{"formula": "HgC4F6", "sg": "P-1", "xc": "HSE06", "calculated band gap [eV]": 5.02}
{"formula": "layered hexagonal MgMoN2", "xc": "PBE", "volume [Å³ per atom]": 9.8, "experiment": "volume = 9.68 Å³/atom (298 K, diffraction)"}
{"formula": "barium strontium telluride (Ba2SrTe4)", "sg": "No. 12", "xc": "HSE06", "calculated least direct gap [eV]": 1.58}
{"formula": "LiY2PO6", "sg": "P21/c", "xc": "r2SCAN", "density [g/cm³]": 5.20, "energy above competing phases [meV/atom]": 172, "cohesive energy [eV/atom]": 6.15}
{"formula": "potassium manganese oxide (KMn5O10)", "sg": "No. 2", "xc": "r²SCAN+U", "largest atomic moment [μB]": 3.35, "magnetisation [T]": 0.00, "lead of parallel spins over the best other order [meV per magnetic atom]": -4}
{"formula": "sodium nickel fluoride (NaNiF4)", "sg": "No. 140", "xc": "r²SCAN+U", "remark": "the magnetic order is undecided", "largest atomic moment [μB]": 0.97, "magnetisation [T]": 0.17, "lead of parallel spins over the best other order [meV per magnetic atom]": 0.0}
{"formula": "BaHf(BO3)2", "sg": "R-3c", "xc": "r2SCAN", "volume [Å³ per atom]": 13.0, "experiment": "BaHf(BO3)2 (R3c): volume = 13.00 Å³/atom (295 K, diffraction)"}
{"formula": "Eu-Pd-Sn compound EuPdSn", "sg": "No. 62", "xc": "r2SCAN", "volume [Å³ per atom]": 23.7}
{"formula": "ZrCoNi4", "sg": "F-43m", "xc": "r2SCAN", "magnetic moment [μB per atom]": 0.44}
{"formula": "MnCrSi2O6", "sg": "C2/c", "xc": "r²SCAN+U+rVV10", "formation energy [eV per atom]": -2.62}
{"formula": "CoO(OH)", "sg": "Pmn21", "xc": "HSE06", "bulk modulus in HSE06 [GPa]": 231, "shear modulus in HSE06 [GPa]": 161, "Young's modulus in HSE06 [GPa]": 393}
{"formula": "lithium chromium niobium oxide (Li2CrNbO4)", "sg": "No. 194", "xc": "r2SCAN", "calculated least direct gap [eV]": 1.72}
{"formula": "RbF·H2O", "sg": "No. 64", "xc": "r²SCAN+rVV10", "volume [Å³ per atom]": 12.9}
{"formula": "BrSTi", "sg": "No. 11", "xc": "r2SCAN", "volume [Å³ per atom]": 23.1}
{"formula": "tungsten osmium germanide (WOsGe)", "sg": "No. 216", "xc": "r2SCAN", "volume [Å³ per atom]": 17.2}
{"formula": "potassium palladium arsenide (KPd5As3)", "sg": "No. 63", "xc": "r2SCAN", "volume [Å³ per atom]": 18.7}
{"formula": "AuBiCl2S", "sg": "No. 63", "xc": "r²SCAN+D3", "density [g/cm³]": 7.05}
{"formula": "Cl2O3Si2", "sg": "No. 150", "xc": "HSE06", "calculated band gap [eV]": 7.35}
{"formula": "sodium beryllium aluminum fluoride (NaBeAlF6)", "sg": "No. 163", "xc": "r2SCAN", "formation energy [eV per atom]": -3.50}
{"formula": "titanium chromium boride (TiCrB4)", "sg": "No. 51", "xc": "r2SCAN", "remark": "the magnetic order is undecided", "largest atomic moment [μB]": 1.98, "magnetisation [T]": 0.45, "size of the spin polarisation at Fermi level [%]": 34}
{"formula": "Mn-Zn-Ga compound MnZnGa", "sg": "No. 129", "xc": "r2SCAN", "formation energy [eV per atom]": -0.05}
{"formula": "Sn5As2Te8", "sg": "P-3m1", "xc": "r²SCAN+rVV10", "density [g/cm³]": 6.46, "energy above competing phases [meV/atom]": 31, "cohesive energy [eV/atom]": 3.06, "states at Fermi level [per eV per atom]": 0.05}
{"formula": "CuFeBr4", "sg": "P-42c", "xc": "r²SCAN+U", "calculated band gap [eV]": 1.07}
{"formula": "CrFeP4", "sg": "P2/m", "xc": "r2SCAN", "formation energy [eV per atom]": -0.38}
{"formula": "Cl6Cs2Sb", "sg": "No. 12", "xc": "r2SCAN", "formation energy [eV per atom]": -1.61}
{"formula": "iron nickel silicide (Fe2NiSi)", "sg": "No. 216", "xc": "r2SCAN", "density [g/cm³]": 7.41, "cohesive energy [eV/atom]": 4.97, "states at Fermi level [per eV per atom]": 0.43}
{"formula": "Zr2NiC2", "sg": "I4/mmm", "xc": "r2SCAN", "density [g/cm³]": 6.75, "energy above competing phases [meV/atom]": 56, "cohesive energy [eV/atom]": 7.00, "states at Fermi level [per eV per atom]": 0.36}
{"formula": "AlCuPo4Zn2", "sg": "No. 31", "xc": "r2SCAN", "volume [Å³ per atom]": 31.1}
{"formula": "D023 MgAg3", "sg": "I4/mmm", "xc": "r2SCAN", "bulk modulus [GPa]": 89}
{"formula": "Ba2SbI", "sg": "Fm-3m", "xc": "r2SCAN", "density [g/cm³]": 5.55, "energy above competing phases [meV/atom]": 112, "cohesive energy [eV/atom]": 3.54}
{"formula": "silver chromium fluoride (Ag7Cr2F9)", "sg": "No. 147", "xc": "r2SCAN", "magnetic moment [μB per atom]": 0.00}
{"formula": "RuIr2B2", "sg": "P-6m2", "xc": "r2SCAN", "calculated band gap [eV]": 0.00}